La2Pd4Ge3Si (space group #115), neutral missing palladium atom (site 1 of 3), 30 atoms/cell by HSE06 hybrid DFT => DOS near EF (about ±0.4 eV) 0.433 states/eV per atom
La2Ni4GeP3 (space group #35) by DFT (PBEsol) => DOS near EF (about ±0.4 eV) 0.536 states/eV per atom
PdTe2 (space group #62), bromine substitutional on tellurium (site 2 of 2), site fraction 1/16 by DFT (PBEsol) => DOS near EF (about ±0.4 eV) 0.487 states/eV per atom
Sr3ZrAl2O9 (space group #164), neutral missing aluminum atom, 45 atoms/cell by r2SCAN+rVV10 => DOS near EF (about ±0.4 eV) 0.696 states/eV per atom
Zr5Co2Ga (space group #140) by optB88-vdW => DOS near EF (about ±0.4 eV) 1.190 states/eV per atom
SrPdPO5 (space group #15), neutral missing oxygen atom (site 3 of 3), 32 atoms/cell by r2SCAN meta-GGA => DOS near EF (about ±0.4 eV) 0.276 states/eV per atom
ZrTi4NbN6 (space group #156), neutral antisite zirconium on the titanium sublattice (site 1 of 4), 48 atoms/cell by DFT (PBEsol) (remark: doubtful: the cells may differ in a second way, such as a distortion that only some of them made, so their differences needn't come from the stated change) => DOS near EF (about ±0.4 eV) 0.389 states/eV per atom
SrAuAl4Ge2 (space group #166), neutral missing strontium atom, 32 atoms/cell by DFT (PBEsol) => DOS near EF (about ±0.4 eV) 0.285 states/eV per atom
SrIr2Zn (space group #166), neutral strontium interstitial, 32 atoms/cell by r2SCAN+SOC => DOS near EF (about ±0.4 eV) 0.658 states/eV per atom
Hf2Zr4CO2 (space group #12) by r2SCAN meta-GGA => DOS near EF (about ±0.4 eV) 0.711 states/eV per atom, Voigt–Reuss–Hill shear modulus 74.54 GPa, E_VRH 195.2 GPa, energy relative to the composition-weighted average of Zr6CO2 and Hf6CO2 in their P-31m forms -1.183 meV atom⁻¹, polycrystalline Poisson's ratio ν (Hill average) 0.309, longitudinal wave velocity of the polycrystalline aggregate 5.533 km s⁻¹
Ba4CaInAl5 (space group #187) by HISS => DOS near EF (about ±0.4 eV) 0.469 states/eV per atom
TaNb2WS8 (space group Pmm2), O substituting for S (next to 1 Nb and 2 Ta), 1 in 16 by rVV10 => DOS near EF (about ±0.4 eV) 0.541 states/eV per atom
Zr9Mo4O3 (space group P63/mmc), F substituting for O, 1 in 6 by HISS => DOS near EF (about ±0.4 eV) 0.451 states/eV per atom
Fe3Pt (space group #223) by DFT-LDA => DOS near EF (about ±0.4 eV) 1.028 states/eV per atom, near-EF spin polarization -43.82 %, maximum spin magnetic moment on a single atom 2.658 μ_B; vs expt.: Fe3Pt (Pm-3m): ordered moment = 2.7 μB (for Fe)
Pt5Pd2Zn (space group #55), silver substitutional on palladium, site fraction 1/8 by DFT-LDA => DOS near EF (about ±0.4 eV) 1.092 states/eV per atom
Y3Cu9ZnGa5 (space group #15), far configuration by r2SCAN meta-GGA => DOS near EF (about ±0.4 eV) 0.444 states/eV per atom, defect pairing energy (negative when pairing is favourable) -0.005 eV
RhCo6 (space group #139) by r2SCAN meta-GGA => DOS near EF (about ±0.4 eV) 0.821 states/eV per atom, near-EF spin polarization -62.36 %, maximum spin magnetic moment on a single atom 1.950 μ_B
SrPtIn (space group #157), tin substitutional on indium, site fraction 1/9 by DFT (PBEsol) => DOS near EF (about ±0.4 eV) 0.497 states/eV per atom
Cu4InSn2Bi (space group #25) by HSE06 hybrid DFT => DOS near EF (about ±0.4 eV) 0.292 states/eV per atom, energy relative to the composition-weighted average of Cu4Sn3Bi and Cu4In3Bi in their Pmm2 forms -13.40 meV atom⁻¹
V7Ni (space group #229), neutral missing nickel atom, 32 atoms/cell by DFT (PBEsol) => DOS near EF (about ±0.4 eV) 1.317 states/eV per atom
SrLa2Ag2Al7 (space group C2/m), neutral H interstitial, 36-atom cell by r2SCAN+SOC => DOS near EF (about ±0.4 eV) 0.384 states/eV per atom
Ba2NiPtGe6 (space group #38) by DFT-LDA => DOS near EF (about ±0.4 eV) 0.357 states/eV per atom
Ti2C (space group #141), nitrogen substitutional on carbon, site fraction 1/8 by HSE06 hybrid DFT => DOS near EF (about ±0.4 eV) 0.280 states/eV per atom
La2Rh3AuSb4 (space group P-4m2) by vdW-DF2 => DOS near EF (about ±0.4 eV) 0.516 states/eV per atom
CuInSnSe4 (space group #74) by DFT (PBEsol) => DOS near EF (about ±0.4 eV) 0.295 states/eV per atom
Y2PtZn5 (space group #11), nickel substitutional on zinc (9-fold site), site fraction 1/20 by DFT (PBEsol) => DOS near EF (about ±0.4 eV) 0.507 states/eV per atom
W2TiSi2C5 (space group #156), antimony substitutional on silicon (site 2 of 2), site fraction 1/8 by TM => DOS near EF (about ±0.4 eV) 0.381 states/eV per atom
Fe2AgS3 (space group #64), zinc substitutional on silver, site fraction 1/4 by DFT (PBEsol) => DOS near EF (about ±0.4 eV) 0.727 states/eV per atom
Si2CGe (space group #26), neutral missing silicon atom (site 4 of 4), 32 atoms/cell by r2SCAN meta-GGA => DOS near EF (about ±0.4 eV) 0.191 states/eV per atom
Co3Pt3Ni (space group #160) by DFT (PBEsol) => DOS near EF (about ±0.4 eV) 1.161 states/eV per atom, near-EF spin polarization -54.23 %, maximum spin magnetic moment on a single atom 1.936 μ_B
Pd5Cu2Sb (space group #69), zinc substitutional on copper, site fraction 1/8 by HSE06 hybrid DFT => DOS near EF (about ±0.4 eV) 0.295 states/eV per atom
FeNi7 (space group P4/mmm), neutral Ni vacancy (site 1 of 3), 32-atom cell by DFT (PBEsol) => DOS near EF (about ±0.4 eV) 1.244 states/eV per atom, near-EF spin polarization -55.95 %, total spin magnetic moment of the cell 27.57 μ_B, maximum spin magnetic moment on a single atom 2.857 μ_B